Simulation summary

When Ga4BP4Sb (R3m) (at 6 GPa) is calculated with r2SCAN, the volume per atom is 18.8 Å³/atom.

We ran MACE-MPA-0 (machine-learned potential) on Sc2CuAl3 (R-3m) and found that its elastic constant C<sub>44</sub> is 63.61 GPa, its Poisson's ratio ν<sub>H</sub> in the Hill approximation is 0.228, its polycrystalline longitudinal elastic wave velocity v<sub>l</sub> is 7.103 km/s, its polycrystalline transverse sound velocity is 4.216 km/s and its Debye temperature (elastic) is 536.9 K.

When V<sub>2</sub>WMo (Fm-3m, No. 225) (constrained to the Ta<sub>2</sub>WMo lattice) is calculated with OFR2, the DOS near E<sub>F</sub> (about ±0.2 eV) is 1.071 states/eV per atom and the average Fermi velocity is 4.535 10⁵ m/s.

We ran r2SCAN on Hg<sub>5</sub>S<sub>4</sub>Te (I-4m2, No. 119) (constrained to the Cd<sub>5</sub>S<sub>4</sub>Te lattice) and found that its calculated E<sub>gap</sub> is 0.00 eV.

We ran PET-OMAD-S (machine-learned potential) on Ti10CdIn (C2/m) (-2% uniaxial strain along [100]) (remark: doubtful: it relaxed to a cell whose proportions differ from the given one's by over 8%) and found that its energy relative to the unstrained structure is 0.605 meV atom⁻¹ and its longitudinal stress in uniaxial tension (+) or compression (−) is -0.576 GPa.

When LaSeF (R-3m) is calculated with HSE06, the calculated E<sub>gap</sub> is 3.05 eV. In the lab, LaSeF (P4/nmm) shows a band gap of 2.2 eV.

We ran HISS+SOC on BaAgGa<sub>6</sub> (P4/mmm, No. 123) and found that its DOS near E<sub>F</sub> (about ±0.2 eV) is 0.237 states/eV per atom.

When Zn<sub>4</sub>SSe<sub>3</sub> (Cm, No. 8) ((001) plane strained biaxially by -1.5%, remaining dimensions unchanged) is calculated with B1WC, the calculated minimum vertical band gap is 2.483 eV.